Computed values

GGA-PBE gives a neutral Hf vacancy in HfSiC2 (space group P63mc) (32-atom cell, from the pure elements) (remark: doubtful: it includes the strain energy of another functional's geometry) a formation energy of 7.16 eV.
optB86b-vdW gives the (11-20) surface of FeNiSe2 (space group P-3m1) (5.4 Å film) (remark: doubtful) an electronic density of states near the Fermi level (within about 0.2 eV) of 1.175 states/eV per atom.
HSEsol predicts that the (100) surface of PdPtS2 (space group P2/m) (21.4 Å film) (remark: doubtful: the step to a band edge, which was taken from another method's bands, may not hold here) has a theoretical band gap of 1.10 eV.
GGA-PBE predicts that δ1-MoN has a V/N of 10.2 A^3/atom. In experiments on MoN (P63mc), the volume is 10.01 Å³/atom (diffraction).
GGA-PBE predicts that SnSi₅C₂ (space group Cm) has a V/N of 16.6 A^3/atom.
PW91 gives the (112̄0) surface of InGaAl₃As₅ (space group R3m) (film thickness 8.2 Å) an ionization potential (IP) of 5.16 eV.
PBE+D3 predicts that the (101̄0) surface of wurtzite ZnO (film thickness 11.2 Å) has an electron affinity (EA) of 4.79 eV. When it is measured, the electron affinity is 4.6 eV ((10-10) face).
LDA gives Na2CuF4 (space group P21/c) a net magnetization of 0.14 Bohr magnetons per atom.
optB88-vdW predicts that WGeSi (space group I4mm) (remark: without LO-TO splitting) has a top zone-centre optical mode of 353 cm^-1.
r²SCAN predicts that the (11-20) surface of Sn4PbS3Te2 (space group R3m) (8.6 Å film) has an ionization potential (IP) of 4.70 eV.
GGA-PBE gives the (100) surface of MgZnTe₂ (space group Pmn2₁) (film thickness 4.5 Å) a theoretical lowest direct bandgap of 2.837 eV.
r2SCAN+D4 gives a freestanding sheet of brucite MgH₂O₂ (space group P3̄m1) (5 ML) a theoretical lowest direct bandgap of 4.170 eV.